| Formula | Symmetry | System | Theory | Remark | Result | measured |
|---|---|---|---|---|---|---|
| Rh$_3$AsP | No. 24 | - | HISS | - | density of states N(E) averaged over approximately E$_F$ ± 0.2 eV 0.312 states/eV per atom | - |
| B$_2$AsP | No. 8 | - | HISS | - | calculated bandgap energy 2.02 eV | - |
| V$_2$Hf$_2$CN$_2$ | No. 44 | - | DFT (PBEsol) | - | average volume per atom 11.5 Å^3/atom | - |
| CaZnSi$_2$ (calcium zinc silicide) | No. 166 | - | AM05 | doubtful | density of states N(E) averaged over approximately E$_F$ ± 0.2 eV 0.378 states/eV per atom | - |
| LaAuZn$_2$Sn intermetallic | No. 107 | - | r2SCAN meta-GGA | - | average volume per atom 22.1 Å^3/atom | - |
| gurimite (V$_2$Ba$_3$O$_8$) | - | biaxially strained by -0.5% in the (0001) plane | BLYP | - | energy relative to the unstrained structure 0.406 meV/atom; mean biaxial stress (tension positive) -0.529 GPa | - |
| CaAg$_2$ intermetallic | No. 74 | biaxially strained by +3% in the (010) plane | BEEF-vdW | - | average volume per atom 25.6 Å^3/atom | unstrained CaAg2 (Imma): volume 23.05 Å³/atom (diffraction) |
| AgNCO | No. 63 | biaxially strained by +1.6% in the (010) plane | r2SCAN+D3(BJ) | - | average volume per atom 15.0 Å^3/atom | - |
| OsAsSb | No. 31 | - | vdW-DF-C09 | - | ΔE$_f$ 0.00 eV/atom | - |
| ZnCd$_3$S$_3$Te | No. 6 | biaxially strained by +0.5% in the (010) plane | Stillinger-Weber (force field) | - | energy relative to the unstrained structure 0.501 meV/atom; mean biaxial stress (tension positive) 0.626 GPa | - |
| monoclinic ordered MgSe₀.₁₂₅S₀.₁₂₅Te₀.₇₅ | Pm | - | SCAN+rVV10 | - | ΔE$_f$ -1.10 eV/atom | - |
| TaTi$_4$VC$_3$ (tantalum titanium vanadium carbide) | No. 156 | - | PET-OMat-S (machine-learned potential) | - | elastic stiffness c44 18.87 GPa; VRH Poisson's ratio 0.356 | - |
| In2PbBr6 | R3 | - | r2SCAN+D3(BJ) | without LO-TO splitting | highest phonon wavenumber at q = 0 (without LO–TO splitting) 228 1/cm | - |
| TiSi$_4$C$_5$ | No. 160 | - | DFT-LDA | - | calculated minimum direct band gap 1.478 eV | - |
| Zn$_4$Be$_2$Se$_4$STe | No. 1 | - | r2SCAN meta-GGA | - | ΔE$_f$ -0.79 eV/atom | - |
| Ag2CdSnS4 | I-42m | - | SevenNet-0+D3(BJ) (machine-learned potential) | - | average volume per atom 24.3 Å^3/atom | - |
| SrCuInSe$_3$ (strontium copper indium selenide) | No. 11 | - | HSE06 hybrid DFT | - | calculated minimum direct band gap 1.099 eV | - |
| RbBr$_3$ (rubidium bromide) | No. 2 | cell parameters taken from KBr$_3$ | GW (G0W0 from PBE) | - | calculated bandgap energy 3.99 eV | - |
| Ba$_2$PtO$_4$ (barium platinum oxide) | No. 55 | - | r2SCAN meta-GGA | - | calculated bandgap energy 0.98 eV | - |
| Ba$_2$CuNiO$_4$ (barium copper nickel oxide) | No. 12 | biaxially strained by -1% in the (001) plane | r2SCAN meta-GGA | - | average volume per atom 15.7 Å^3/atom | - |
| TiSn$_2$S$_2$Se$_4$ | No. 164 | - | rVV10 | - | average volume per atom 24.7 Å^3/atom | - |
| MgYSn$_2$ intermetallic | No. 123 | - | DFT-LDA | - | Θ$_D$ (elastic) 247.2 K | - |
| Pd$_2$InCu$_3$ intermetallic | No. 123 | cell parameters taken from Pd$_2$AgCu$_3$ | r2SCAN meta-GGA | - | (ρλ)_c 10.10 10⁻¹⁶ Ω m² | - |
| In$_6$P$_4$AsSb | No. 156 | - | GFN1-xTB (tight binding) | without LO-TO splitting | highest phonon wavenumber at q = 0 (without LO–TO splitting) 349 1/cm | - |
| IBr | No. 63 | - | rVV10 | doubtful: it relaxed to a cell whose proportions differ from the given one's by over 8% | calculated bandgap energy 0.97 eV | - |
| MnFeAl3 | Cmcm | - | DFT (PBEsol) | - | mean separation ⟨d⟩ between manganese and its 8 closest neighbors 2.485 Å | - |
| ThSi2-type YSi2 | I41/amd | +3% uniaxial strain along [100] | HSE06 hybrid DFT | - | average volume per atom 19.2 Å^3/atom | unstrained YSi2 (P6/mmm): volume 17.53 Å³/atom (diffraction) |
| CaO (calcium oxide) | No. 194 | - | PET-OMAD-S (machine-learned potential) | - | average volume per atom 13.5 Å^3/atom | CaO (Fm-3m): volume 13.97 Å³/atom (293 K, diffraction) |
| KNaCdO2 | C2/m | - | r2SCAN meta-GGA | without LO-TO splitting | highest phonon wavenumber at q = 0 (without LO–TO splitting) 475 1/cm | - |
| Sr$_5$MgS$_6$ (strontium magnesium sulfide) | No. 12 | - | r2SCAN meta-GGA | - | average volume per atom 26.0 Å^3/atom | - |
| Si$_3$GeS$_4$Se$_4$ | No. 1 | - | HSE06+D3(BJ) | - | bulk modulus K 19 GPa | - |
| TiW$_2$SiC$_4$ | No. 156 | biaxially strained by +1% in the (0001) plane | r2SCAN meta-GGA | - | density of states N(E) averaged over approximately E$_F$ ± 0.2 eV 0.470 states/eV per atom; energy relative to the unstrained structure 2.498 meV/atom; mean biaxial stress (tension positive) 3.187 GPa | - |